{"formula": "rock-salt LiH", "lab value": "density 0.8 g/cm³ (rock-salt), cohesive energy 112.1 kcal/mol (atomization energy per formula unit)", "xc": "r2SCAN", "density ρ [g/cm^3]": 0.82, "decomposition energy (negative if stable) [meV per atom]": -126, "cohesive energy per atom [eV per atom]": 2.42}
{"formula": "ThLa₃N₄", "sg": "Pm-3m", "xc": "r2SCAN", "density ρ [g/cm^3]": 8.05, "decomposition energy (negative if stable) [meV per atom]": 15, "cohesive energy per atom [eV per atom]": 6.20, "D(E_F) [per eV per atom]": 0.19}
{"formula": "Y2HgO4", "sg": "P-3m1", "case": "Mg on Y's site", "xc": "the study of a defect (r2SCAN, against HSE06's band edges, with one trapped carrier's self-interaction removed)", "E_f(defect) at E_F = (E_V + E_C)/2 for the most favorable chemical potentials [eV]": 1.63}
{"formula": "ScBaKGe₂O₇", "sg": "P-1", "xc": "r2SCAN", "density ρ [g/cm^3]": 4.46, "decomposition energy (negative if stable) [meV per atom]": -16, "cohesive energy per atom [eV per atom]": 5.47}
{"formula": "SnO, doped with 10^19.8 cm⁻³ Na, grown at 400 °C with anion share 1 and 10^−3 bar of hydrogen", "xc": "VASP (PBEsol with hybrid band edges)", "remark": "hydrogen from H2 or its compound with the anion, whichever gives it the lower chemical potential; in holes, at the solubility limit", "log₁₀(doping limit/cm⁻³)": 18.15}
{"formula": "Ga₃Fe₆Mn₃Ge₂", "sg": "Pmm2", "xc": "r2SCAN", "largest atomic magnetic moment [μ_B]": 3.18, "saturation magnetization [T]": 1.57, "absolute spin polarisation at the Fermi level [%]": 6, "energy gain of the FM state over the most stable alternative spin configuration [meV per magnetic atom]": 22}
{"formula": "W₂SCl₂", "sg": "Cmcm", "xc": "HSE06", "computed direct band gap [eV]": 2.06}
{"formula": "SiO(SO4)", "sg": "C2/c", "xc": "HSE06", "computed direct band gap [eV]": 7.52}
{"formula": "Ir₂ZrThSb₂", "sg": "Pmn2₁", "xc": "r2SCAN+D4", "formation energy from the elements [eV per atom]": -1.0}
{"formula": "Ni₂Sb", "sg": "Pnma", "xc": "r2SCAN", "density ρ [g/cm^3]": 9.53, "decomposition energy (negative if stable) [meV per atom]": 148, "cohesive energy per atom [eV per atom]": 3.97, "D(E_F) [per eV per atom]": 0.48}
{"formula": "TlSi₂P₃", "sg": "P-4m2", "xc": "r2SCAN+rVV10", "magnetization M [μB per atom]": 0.0}
{"formula": "NiAsP", "sg": "Pmn21", "case": "element: C", "xc": "r2SCAN", "average binding energy of interstitial C [eV per atom]": -1.62, "volume expansion upon C insertion [%]": 16.3, "incorporated C content x (atoms/f.u.)": 1}
{"formula": "RbOH", "sg": "Pnma", "xc": "HSE06", "computed direct band gap [eV]": 5.03}
{"formula": "Cu₄SrCsSi₂", "sg": "P6₃/mmc", "xc": "r2SCAN+rVV10", "density ρ [g/cm^3]": 5.12, "cohesive energy per atom [eV per atom]": 3.81, "D(E_F) [per eV per atom]": 0.154}
{"formula": "Sc₄O₄SeS", "sg": "Pmmn", "xc": "r2SCAN+rVV10", "magnetization M [μB per atom]": 0.0}
{"formula": "MgO: MgO with 4 H added and 1 Mg removed, in charge state +2, structure f73ce2", "xc": "Our DFT code (PBEsol)", "E − E_initial [eV]": -1.98}
{"formula": "PbLi₂F₆", "sg": "P-31m", "xc": "r2SCAN+rVV10", "electron DOS mass [m₀]": 0.95, "effective electron mass m_n* in the direction of lowest mass [m₀]": 0.96, "electron effective mass in the heaviest direction [m₀]": 1.03, "energy separation to the next conduction band at the CBM [eV]": 5.00, "valence-band DOS effective mass [m₀]": 21.79, "smallest principal effective mass of holes [m₀]": 3.44}
{"formula": "LuNaO₂", "sg": "C2/c", "xc": "r2SCAN", "remark": "without LO-TO splitting", "maximum zone-center phonon frequency (no LO-TO splitting) [1/cm]": 565}
{"formula": "VOF₃", "sg": "Cc", "xc": "r2SCAN+rVV10", "B_0 [GPa]": 33, "rigidity modulus [GPa]": 20, "modulus of elasticity in tension [GPa]": 49}
{"formula": "CdSO₄", "sg": "Cmcm", "lab value": "CdSO4 (Pmn21): volume 12.12 Å³/atom (diffraction)", "xc": "r2SCAN", "V/N [Å³ per atom]": 12}
{"formula": "CaGe", "sg": "Cmcm", "xc": "r2SCAN", "V/N [Å³ per atom]": 25}
{"formula": "Ru₂Y", "sg": "P6₃/mmc", "case": "(10-10) surface", "xc": "learned potential, on a structure that it relaxed and DFT didn't", "adsorption energy of atomic nitrogen with the structure optimized and evaluated by a machine-learning potential [eV]": -1.57, "adsorption energy of atomic oxygen with the structure optimized and evaluated by a machine-learning potential [eV]": -2.30, "adsorption energy of N relative to that of O from a machine-learned potential (structures relaxed with the same potential) [eV]": 0.72}
{"formula": "Pb₃Ba₂CsF₁₁", "sg": "Cm", "xc": "r2SCAN", "magnetization M [μB per atom]": 0.0}
{"formula": "ZrNF", "sg": "R-3m", "xc": "r2SCAN+D4", "magnetization M [μB per atom]": 0.0}
{"formula": "B2 ZrRu", "sg": "Pm-3m", "case": "(110) surface", "xc": "r2SCAN+rVV10", "surface energy γ [J m-2]": 2.5}
{"formula": "AuPt₂Cs", "sg": "C2/m", "xc": "r2SCAN", "formation energy from the elements [eV per atom]": -0.2}
{"formula": "alpha-Ga₂O₃", "case": "(0001) surface, against: GaAs", "lab value": "Ga2O3 (β): electron affinity 4 eV (bulk)", "xc": "r2SCAN+rVV10", "ionisation potential (IP) with the slab's exchange-correlation functional [eV]": 7.08, "electron affinity calculated with the slab's functional [eV]": 3.49}
{"formula": "Cu with 0.5% Zr, 30 nm grains and Σ5(310) boundaries", "xc": "PBE segregation energy in McLean's isotherm", "solute concentration in the bulk of the grains [at%]": 0.117}
{"formula": "10^18.56 cm⁻³ K-doped SnS from growth at 300 °C and anion share 1", "xc": "Our DFT code (r2SCAN)", "remark": "an upper limit", "log10 of the number of compensating elementary charges per cm³": 12}
{"formula": "GdOI", "sg": "R-3m", "xc": "r2SCAN+rVV10", "V/N [Å³ per atom]": 24}
{"formula": "6R-TaSe2", "sg": "R3m", "lab value": "TaSe2 (2H, P63/mmc): density 8.66 g/cm³", "xc": "optB86b-vdW", "density ρ [g/cm^3]": 8.58, "decomposition energy (negative if stable) [meV per atom]": 7, "D(E_F) [per eV per atom]": 0.65}
{"formula": "Cu₂Yb₃Te₄", "sg": "F-43m", "case": "(100) surface", "xc": "r2SCAN+rVV10", "surface energy γ [J m-2]": 0.6}